Q: What does HSE06 hybrid DFT give for ilmenite-type MgGeO₃ (space group No. 148)?
A: The theoretical band gap Eg is 6.01 eV.
Experiment gives MgGeO3 (Pbca) an optical gap of 5.68 eV (polycrystal, 295 K, diffuse reflectance).

Task: estimate the r2SCAN meta-GGA result for Cu₂SiTe₃ (space group No. 9).
Answer: calculated density 5.73 g/cm3, decomposition energy ΔEd (compound minus competing phases) 18 meV atom⁻¹ and cohesive energy 3.32 eV/atom
Measurements on Cu2SiTe3 (phase not stated) find a density of 5.69 g/cm³ (300 K).